Ti4PAsBiSb (P2/m, monoclinic) (-1.5% biaxial strain parallel to (001)) was studied in HSE06, where its calculated Eg equals 0.00 eV.
PtSe2I6 (P-1) was studied in r²SCANh, where its calculated Eg equals 0.80 eV.
Within DD-RSH-CAM, ZnGaAsS (R3m, rhombohedral) is found to have a calculated Eg of 2.06 eV.
Within PBEsol, NbNiPt (C2/c, monoclinic) is found to have a calculated Eg of 0.00 eV.
MoIr3 (Pm-3m, cubic) was studied in r²SCAN, where its calculated Eg equals 0.00 eV.
Within HSE06, AuCu5Ga2 (I4/mmm, tetragonal) is found to have a calculated Eg of 0.00 eV.
Within r²SCAN, GaVO4 (I4_1/a, tetragonal) is found to have a calculated Eg of 2.63 eV.
YSc2GaN4 (Pmm2, orthorhombic) was studied in DD-PBE0, where its calculated Eg equals 3.61 eV.
Within B1WC, ordered CuIn0.5Ga0.5SeS (Fmm2, orthorhombic) (-0.75% axial strain in the [010] direction) is found to have a calculated Eg of 1.03 eV. Measurements on CuIn0.5Ga0.5SeS (alloy, I-42d) find a band gap of 1.56 eV (nanostructure, 295 K, optical absorption).
YInV2O8 (I-4, tetragonal) was studied in HSEsol, where its calculated Eg equals 3.49 eV.
β-TaNO (-0.8% biaxial strain parallel to (010)) was studied in r²SCAN+D3(BJ)-ATM+SOC, where its calculated Eg equals 2.25 eV. Measurements on unstrained TaNO (P21/c) find an optical gap of 2.4 eV (at an unstated temperature, by diffuse reflectance).
Within HSE06, Ge2SeS2 (Cc, monoclinic) is found to have a calculated Eg of 2.15 eV.